DFT results

GGA-PBE gives a two-dimensional crystal of tin(II) telluride an ionisation energy of 4.13 eV.
DFT-LDA gives HfZrN2O (Cm) (+1.5% biaxial strain in the (010) plane) a hole effective mass mh* harmonically averaged over directions of 0.927 mₑ.
GGA-PBEsol gives iron diboride (#62) (+2% equibiaxial strain in (010)) a calculated smallest direct gap of 0.510 eV.
DFT-LDA predicts that AlInPSb (#160) (-2% equibiaxial strain in (0001)) (remark: without LO-TO splitting) has a highest phonon wavenumber at q = 0 (without LO–TO splitting) of 424 cm-1.
SevenNet-0 (machine-learned potential) gives Sn3SrTe4 (#221) a lowest zone-centre optic mode frequency (negative when imaginary) of -41.12 cm-1.
TPSS predicts that Mo2VSi6 (#69) has a calculated band gap of 0.00 eV.
GGA-PBE gives NbTi3N4 (#139) (+0.5% equibiaxial strain in (110)) an atomic volume of 10.0 Å3/atom.
Experimentally, BiPbO2Cl (Cmcm) has an optical gap of 2.45 eV (at an unstated temperature, by diffuse reflectance, on a powder). BLYP gives perite BiPbO2Cl a calculated smallest direct gap of 2.341 eV.
vdW-DF2 gives ReMo3S4Se4 (#156) a net spin moment of 0.03 μ_B/atom.
Measurements on AlN (P63mc) find a band gap of 6.3 eV (direct). GW (G0W0@PBE) predicts that aluminum nitride (#194) (initially NiAs-type) has a calculated band gap of 6.35 eV.
PET-OMAD-S (machine-learned potential) predicts that Mo3Ti2HfN6 (#156) (+0.8% equibiaxial strain in (0001)) has an atomic volume of 10.1 Å3/atom.
r²SCAN predicts that AlCuAg (#160) has a calculated band gap of 0.00 eV.